First-principles data

As1 Na1 S2 (P21/c); r2SCAN+rVV10; formation energy -0.72 eV/atom
L12 LuPt3 (Pm-3m); PBE; mean atomic volume 17.1 A^3/atom; vs experiment: volume = 16.33 Å³/atom (diffraction)
anti-CdI2-type Ta2C; PET-MAD (a learned potential that was trained on r2SCAN), at its own relaxed structure and not DFT's; mean atomic volume 13.8 A^3/atom; vs experiment: volume = 13.77 Å³/atom (293 K, diffraction)
Hg7InS6Cl5 (P-1); optB86b-vdW; a-axis length 7.469 angstrom; cell length b 10.463 angstrom; lattice parameter c 13.817 angstrom; angle between the b and c axes 109.02 °; interaxial angle β 105.38 °; interaxial angle gamma 93.32 °